Computed values

Compound; Space group; Case; Theory; Result; observed
Y4C7; P2_1/c, No. 14; -; r2SCAN; "density 4.59 g/cc; formation energy with respect to competing phases -40 meV/atom; E_coh per atom 6.79 eV per atom"; -
DySi3O; R-3m, No. 166; -; r2SCAN+rVV10; compression modulus 108 GPa; -
PbCu2O2; C2/c, No. 15; temperature: 600, bands: hse06, carriers: electrons, doping: 19; phonons at Γ and the response to a field (r2SCAN+U); "low-frequency dielectric constant used as input to AMSET 13.9; effective polar phonon energy 28 meV"; -
L12 LuGa3; -; -; PBEsol; "shear modulus of elasticity 42 GPa; modulus of elasticity in tension 107 GPa"; -
Ti2Nb; P6/mmm, No. 191; -; r2SCAN; volume per atom 17.8 Å³/atom; -
L10 TaIr; -; -; r2SCAN; volume per atom 15.8 Å³/atom; TaIr (Pmma): volume = 15.47 Å³/atom (diffraction)
YBiSe2; R-3m; -; r2SCAN+rVV10; "current spin polarisation (positive for majority spin) 0.00 %; Fermi velocity (RMS average) 9.30 10⁵ m/s; min. plasma freq. over all directions 0.52 eV; ρλ figure of merit 35.3 10⁻¹⁶ Ω m²; minimum ρλ over the transport axes 23.7 10⁻¹⁶ Ω m²; intraband plasma frequency for a-axis polarisation 4.40 eV"; -
CaGe2(BO3)2; R-3, No. 148; -; HSE06; static dielectric constant ε0 7.0; -